{"compound": "Au₂Al₂STeSe₂", "space_group": "C2", "method": "MS2", "theoretical energy band gap [eV]": 1.44}
{"compound": "MgZn4Se2Te3", "space_group": "R3m", "system": "+2% uniaxial strain along [1-100], other dimensions held", "method": "HSE06", "theoretical energy band gap [eV]": 1.47}
{"compound": "Tl₂Te", "space_group": "P-3m1", "method": "r2SCAN+SOC", "theoretical energy band gap [eV]": 0.00}
{"compound": "CuAu-ordered CuAlSe2", "space_group": "P-4m2", "system": "+0.8% uniaxial strain along [110]", "lab value": "unstrained CuAlSe2 (I-42d): band gap = 2.67 eV (295 K)", "method": "TASK", "theoretical energy band gap [eV]": 2.51}
{"compound": "AgAlO2", "space_group": "Pna21", "lab value": "band gap = 2.83 eV", "method": "optPBE-vdW", "theoretical energy band gap [eV]": 0.90}
{"compound": "SnPtS₃Se", "space_group": "Cm", "system": "+3% [001] uniaxial strain, lateral dimensions fixed", "method": "DD-PBE0", "theoretical energy band gap [eV]": 1.10}
{"compound": "AgSeO₃", "space_group": "P2₁/m", "system": "constrained to the AgTeO₃ lattice", "method": "r²SCAN", "remark": "doubtful: two programs disagree under PBEsol", "theoretical energy band gap [eV]": 0.98}
{"compound": "Mg₂NiN₂", "space_group": "C2/m", "method": "HSE06", "remark": "doubtful", "theoretical energy band gap [eV]": 0.94}